{"formula": "tetragonal magnesium oxide", "sg": "P4_2/mnm", "xc": "GLLB-SC", "computed band gap [eV]": 7.13, "experiment": "MgO (Fm-3m): band gap = 7.8 eV"}
{"formula": "rhombohedral In2Sb2S3Se3", "sg": "R3m", "case": "under biaxial strain of -1% in the (0001) plane", "xc": "vdW-DF-cx", "computed smallest direct gap [eV]": 1.125}
{"formula": "TaV5C3", "sg": "R3", "xc": "DFT (PBEsol)", "elastic constant C44 [GPa]": 81.80, "Poisson's ratio (Hill average)": 0.287, "longitudinal speed of sound in a polycrystal [km/s]": 7.107, "transverse speed of sound in a polycrystal [km/s]": 3.882, "elastic Debye temperature [K]": 577.2}
{"formula": "orthorhombic silicon carbide", "sg": "I2_12_12_1", "case": "under biaxial strain of -1% in the (001) plane", "xc": "WC", "computed band gap [eV]": 0.00, "experiment": "unstrained SiC (6H): band gap = 3.03 eV (indirect; same value listed for 0 K and room temperature)"}
{"formula": "monoclinic BiSb3Te4S2", "sg": "Pm", "xc": "MGGAC", "mean electron mass [electron masses]": 0.15}
{"formula": "MgZn3Te3Se", "sg": "Amm2", "xc": "r2SCAN meta-GGA", "remark": "doubtful", "mean electronic relative permittivity": 6.880, "long-wavelength refractive index (mean over directions)": 2.623}
{"formula": "rhombohedral AlRbC2O6", "sg": "R-3", "xc": "optB86b-vdW", "computed band gap [eV]": 4.63}
{"formula": "tetragonal cadmium mercury telluride (Cd4HgTe5)", "sg": "I-4m2", "xc": "HISS", "computed smallest direct gap [eV]": 1.435, "experiment": "Cd4HgTe5 (alloy, F-43m): band gap = 1.05 eV (300 K, optical transmission)"}
{"formula": "monoclinic LuSbI6", "sg": "C2", "xc": "PBEsol+D3(BJ)", "computed band gap [eV]": 2.02}
{"formula": "cubic hafnium silicate", "sg": "F-43m", "xc": "r²SCANh", "computed smallest direct gap [eV]": 6.173}
{"formula": "CaZnAl", "sg": "Imma", "xc": "DFT (PBEsol)", "resistivity at 300 K [μΩ cm]": 15.2}
{"formula": "triclinic Si3GeTe4I4", "sg": "P1", "case": "under biaxial strain of -2.25% in the (010) plane", "xc": "r²SCAN+D3(BJ)", "volume [Å³ per atom]": 34.6}
{"formula": "monoclinic NbAsP", "sg": "C2/m", "case": "shear strain of +2.4% between the [001] and [010] directions", "xc": "DFT (PBEsol)", "energy relative to the unstrained cell [meV/atom]": 3.265, "shear stress [GPa]": 2.610}
{"formula": "rhombohedral AlIn3P3Sb", "sg": "R3m", "case": "at the lattice parameters of In3AlAs3Sb", "xc": "r2SCAN meta-GGA", "lowest optical phonon at the zone centre (negative if imaginary) [cm⁻¹]": 38.49}
{"formula": "trigonal MoTiS3Se", "sg": "P3m1", "xc": "HSE06+D3(BJ)", "elastic constant C33 [GPa]": 73.52, "elastic constant C44 [GPa]": 16.65, "Poisson's ratio (Hill average)": 0.246}
{"formula": "rhombohedral tantalum vanadium nitride (TaV2N3)", "sg": "R32", "xc": "DFT (PBEsol)", "elastic constant C33 [GPa]": 901.6, "elastic constant C44 [GPa]": 260.6, "Poisson's ratio (Hill average)": 0.212, "longitudinal speed of sound in a polycrystal [km/s]": 8.422, "transverse speed of sound in a polycrystal [km/s]": 5.089, "elastic Debye temperature [K]": 799.0}
{"formula": "monoclinic In2PSb", "sg": "C2/m", "xc": "optB86b-vdW", "density of states within about 0.2 eV of the Fermi level [states/eV per atom]": 0.484, "mean Fermi velocity [10⁵ m/s]": 7.861}
{"formula": "tetragonal beryllium osmium silicide (BeOsSi)", "sg": "I4mm", "xc": "DFT (PBEsol)", "elastic constant C13 [GPa]": 123.8, "elastic constant C33 [GPa]": 581.0, "elastic constant C44 [GPa]": 220.4, "Poisson's ratio (Hill average)": 0.189, "longitudinal speed of sound in a polycrystal [km/s]": 6.869, "transverse speed of sound in a polycrystal [km/s]": 4.253}
{"formula": "tetragonal strontium lanthanum cobalt nitride (SrLaCo2N2)", "sg": "P-4m2", "case": "at the lattice parameters of SrLaRh2N2", "xc": "PBEsol+DMFT", "computed band gap [eV]": 0.00}
{"formula": "tetragonal zinc tin selenide (Zn2SnSe4)", "sg": "P-42m", "xc": "r2SCAN meta-GGA", "computed band gap [eV]": 0.87}
{"formula": "monoclinic TaW2Ru intermetallic", "sg": "C2/m", "xc": "r2SCAN meta-GGA", "energy of formation [eV per atom]": -0.02}
{"formula": "tetragonal zirconium telluride (Zr3Te2)", "sg": "I4/mmm", "xc": "rVV10", "bulk modulus [GPa]": 49}
{"formula": "trigonal Ni4CaS2O6", "sg": "P-3m1", "xc": "PBEsol+DMFT", "largest lasting moment of a d shell in the paramagnet [μB]": 0.606, "largest instantaneous moment of a d shell [μB]": 1.281, "mass enhancement of the quasiparticles": 2.256}
{"formula": "monoclinic Ir2SbAsSe2", "sg": "P2_1", "case": "-2.25% strain applied along the [001] axis", "xc": "DFT (PBEsol)", "remark": "without LO-TO splitting", "top optical phonon [cm⁻¹]": 269}
{"formula": "Ca2SeH2", "sg": "I4/mmm", "xc": "MACE-MPA-0 (machine-learned potential)", "volume [Å³ per atom]": 16.8}
{"formula": "monoclinic scandium vanadate", "sg": "P2/c", "case": "uniaxial ε_[010] = -2.4%, ε⊥ = 0", "xc": "PET-MAD-S 1.6+D3(BJ) (machine-learned potential)", "energy relative to the unstrained cell [meV/atom]": 3.811, "uniaxial stress, positive in tension [GPa]": -5.328}
{"formula": "chalcopyrite Ga2AsSb", "xc": "HSE06 hybrid DFT", "computed band gap [eV]": 0.92, "experiment": "GaAs0.5Sb0.5 (alloy, F-43m): band gap = 0.81 eV"}
{"formula": "trigonal hafnium titanium phosphide (Hf3TiP4)", "sg": "P3m1", "xc": "r²SCAN+SOC", "energy of formation [eV per atom]": -1.40}
{"formula": "MoCo2", "sg": "Immm", "case": "+3% biaxial strain in the (001) plane, other dimensions held", "xc": "PET-OMat-S (machine-learned potential)", "lowest optical phonon at the zone centre (negative if imaginary) [cm⁻¹]": 112.4}
{"formula": "monoclinic Pb2Be2P3Sb", "sg": "C2", "xc": "HSE06 hybrid DFT", "energy of formation [eV per atom]": -0.01}
{"formula": "hexagonal GeCu", "sg": "P6_3/mmc", "xc": "PET-OMat-S (machine-learned potential)", "energy of formation [eV per atom]": 0.07}
{"formula": "Mn3CdN", "sg": "Pm-3m", "case": "on the lattice of Mn3ZnN", "xc": "MS2", "net moment [μB per atom]": 1.95}